Task: estimate the HSE06 result for Sr2Se3 (P-1) (remark: doubtful).
Answer: hole eff. mass (directional harmonic avg.) 0.786 m_0

Q: What does r2SCAN+rVV10+SOC give for Pt9AuSn2 (P4/mmm) (+1% biaxial strain in the (001) plane)?
A: The theoretical E_g is 0.00 eV.

Q: What does LDA give for YZnIn (C2/m)?
A: The DOS near E_F (about ±0.2 eV) is 0.713 states/eV per atom.

Q: What does WC give for V2Pd3Zn (P4/mmm)?
A: The DOS near E_F (about ±0.2 eV) is 0.751 states/eV per atom.

Task: estimate the vdW-DF2 result for NbRh3B (Pm-3m).
Answer: atomic volume 14.9 A^3/atom

Q: What does PBEsol give for Ti3Ru4Ni2Al3 (P-3m1) (P-3m1 order with 67% unlike pairs)?
A: The formation energy is -0.73 eV per atom.

Q: What does rSCAN give for NbRh4Al5 (P4/mmm)?
A: The theoretical E_g is 0.00 eV.

Q: What does HISS give for Ta2Al3Ti2 (R-3m)?
A: The theoretical E_g is 0.00 eV.

Q: What does LDA give for C12H14Cl4N4O2Pt (P-1)?
A: The theoretical E_g is 1.39 eV.

Task: estimate the r2SCAN result for LuScSi (I4/mmm) (-3% biaxial strain in the (001) plane, other dimensions held).
Answer: mean NN distance 2.844 Å, minimum distance from Sc to its nearest neighbors 2.833 Å and maximum distance from Sc to its first-shell neighbors 2.853 Å

Task: estimate the PET-OMAD-S (machine-learned potential) result for V3Al (P63/mmc).
Answer: atomic volume 13.6 A^3/atom

Task: estimate the PBEsol result for CaZnO2 (Pmmn).
Answer: theoretical smallest direct gap 2.869 eV

Q: What does MACE-MPA-0 (machine-learned potential) give for UPd4Sn (F-43m)?
A: The polycrystalline longitudinal sound velocity is 3.890 km/s, the polycrystalline transverse sound velocity is 1.667 km/s and the elastic Debye temperature θ_D is 212.2 K.

Task: estimate the PBEsol result for Cs2CaZn2S4 (C2/m) (+2% uniaxial strain along [010], other dimensions held).
Answer: hole eff. mass (directional harmonic avg.) 0.839 m_0, elastic strain energy 2.127 meV atom⁻¹ and σ (uniaxial, tension positive) 1.303 GPa

Q: What does r2SCAN give for ZrW2TiC4 (C2/m) (+0.8% biaxial strain in the (001) plane)?
A: The atomic volume is 11.0 A^3/atom.

Q: What does HSE06 give for Mo4AlGeC2 (P-6m2) (+2.4% biaxial strain in the (10-10) plane)?
A: The theoretical E_g is 0.00 eV.

Q: What does PBEsol give for Sc2Pt8P (P4/mmm)?
A: The theoretical E_g is 0.00 eV.

Task: estimate the r2SCAN result for MnFe3Pd3Ni (Pmm2) (+2.4% biaxial strain in the (001) plane, other dimensions held).
Answer: theoretical E_g 0.00 eV

Task: estimate the r2SCAN+D3(BJ) result for Ta2WVS8 (Imm2) (at 1 GPa).
Answer: DOS near E_F (about ±0.4 eV) 0.515 states/eV per atom

As measured, ScCuO2 (R-3m) has a = 3.216, c = 17.089 Å (diffraction).
Task: estimate the HSE06 result for delafossite ScCuO2 (R-3m).
Answer: a-axis length 3.229 Å, c-axis lattice parameter 17.11 Å, ρ 4.531 g/cm^3 and mean NN distance 1.908 Å

Task: estimate the HSE06@PBE result for orthorhombic KCNS (+2% uniaxial strain along [100]).
Answer: theoretical smallest direct gap 5.276 eV

Q: What does HSEsol give for Mg2GdAg (I4/mmm)?
A: The atomic volume is 21.6 A^3/atom.

As measured, unstrained SnS (orthorhombic, Pnma) has a hole mass of 0.95 m_e (density-of-states).
Q: What does r2SCAN+rVV10 give for stannous sulfide (P2_1/m) (+2% biaxial strain in the (001) plane)?
A: The hole eff. mass (directional harmonic avg.) is 0.197 m_0, the elastic strain energy is 4.494 meV atom⁻¹ and the average in-plane stress (σ_xx + σ_yy)/2 (tensile > 0) is 1.448 GPa.

Q: What does PET-OMat-S (machine-learned potential) give for Mg2Gd3Cd (Cmmm) (remark: without LO-TO splitting)?
A: The highest phonon wavenumber at q = 0 (without LO–TO splitting) is 204 cm^-1.